Calculated properties

We ran r2SCAN on CsRbCd₂SbAs [P1] and found that its volume per atom is 33.5 Å3/atom.
When CaY₂Ag₆ [P6/mmm] is calculated with r2SCAN, the volume per atom is 22.2 Å3/atom.
Experiment gives YInO3 (P63cm) a volume of 13.86 Å³/atom (diffraction). When orthorhombic perovskite YInO₃ is calculated with r2SCAN+D3(BJ), the volume per atom is 12.8 Å3/atom.
When V₆CuAg₃ [Amm2] is calculated with PBEsol (remark: doubtful: it relaxed to a cell whose proportions differ from the given one's by over 8%), the volume per atom is 14.0 Å3/atom.
We ran HSE06 on Sc2InN3 [Pmmn] and found that its volume per atom is 11.7 Å3/atom.
When Sc₂Zr₂Fe₂Si₃Ge [Cm] is calculated with r2SCAN+rVV10, the volume per atom is 16.1 Å3/atom.
We ran PBEsol on RuIr [P-6m2] and found that its volume per atom is 13.7 Å3/atom.
We ran r2SCAN on Na₃Ba₃As₂Bi [P-62m] and found that its volume per atom is 32.3 Å3/atom.
When LiYS₂ [R-3m] is calculated with r2SCAN, the volume per atom is 20.4 Å3/atom.
When NaZnHgGaO4 [I-4] is calculated with MACE-MPA-0+D3(BJ) (machine-learned potential), the volume per atom is 14.0 Å3/atom.
We ran r2SCAN on Ca₄N₂ClI [R-3m] and found that its volume per atom is 20.8 Å3/atom.
We ran PBEsol on RhCoAl₂ [Fm-3m] and found that its volume per atom is 12.3 Å3/atom.
We ran rVV10 on TaW₂ReSe₈ [Pmm2] and found that its volume per atom is 21.4 Å3/atom.
When Co₃Ru₃Ge₂Si [P-62m] is calculated with HSE06 (remark: doubtful: it relaxed to a cell whose proportions differ from the given one's by over 8%), the volume per atom is 13.5 Å3/atom.
We ran PET-MAD-S 1.6 (machine-learned potential) on ScZr2Zn5 [I4/mmm] and found that its volume per atom is 17.2 Å3/atom.
When Si5Ge3N16 [P-1] is calculated with HSE06, the volume per atom is 7.6 Å3/atom.
We ran rev-vdW-DF2 on Pb₃GeSe₆ [Pm] and found that its volume per atom is 27.5 Å3/atom.
When ordered ZrSe₀.₂₅S₀.₇₅ [C2] is calculated with PBEsol, the volume per atom is 17.8 Å3/atom.
Experimentally, KInTe2 (I4/mcm) has a volume of 33.78 Å³/atom (296 K, diffraction). When KInTe₂ [I4/mcm] is calculated with PBEsol, the volume per atom is 33.3 Å3/atom.
When SrMgZn2 [R-3m] is calculated with LDA, the volume per atom is 23.5 Å3/atom.
We ran rev-vdW-DF2 on Al6Te5Se3 [Pm] and found that its volume per atom is 25.5 Å3/atom.
When Cd₃Zn₂SSe₄ [R3m] is calculated with HSE06, the volume per atom is 25.9 Å3/atom.
In experiments on ZnAl2Se4 (I-4), the volume is 23.58 Å³/atom (diffraction). We ran vdW-DF on spinel ZnAl₂Se₄ and found that its volume per atom is 23.5 Å3/atom.
We ran PBEsol on SnGe₂C₄Si [I-4] and found that its volume per atom is 12.4 Å3/atom.
We ran HISS+SOC on CaPdPtAu₄ [I-4m2] and found that its volume per atom is 18.5 Å3/atom.
We ran r2SCAN+SOC on Ta2Rh3 [Fdd2] and found that its volume per atom is 15.4 Å3/atom.
When Mg₄Hf₄Cu₃AgIn₄ [P-43m] is calculated with r2SCAN, the volume per atom is 19.0 Å3/atom.
When Zr₃WN₆ [Cmc2₁] is calculated with HSE06, the volume per atom is 12.4 Å3/atom.
We ran PBEsol on RbScGaF₇ [Amm2] and found that its volume per atom is 13.4 Å3/atom.
When KHSeO₃ [P-1] is calculated with MACE-MPA-0 (machine-learned potential), the volume per atom is 16.0 Å3/atom.
We ran PBEsol on K2Ni4Te3Se [Amm2] and found that its volume per atom is 22.0 Å3/atom.
When Li₂Al₂Se₃S [C2] is calculated with BEEF-vdW, the volume per atom is 22.7 Å3/atom.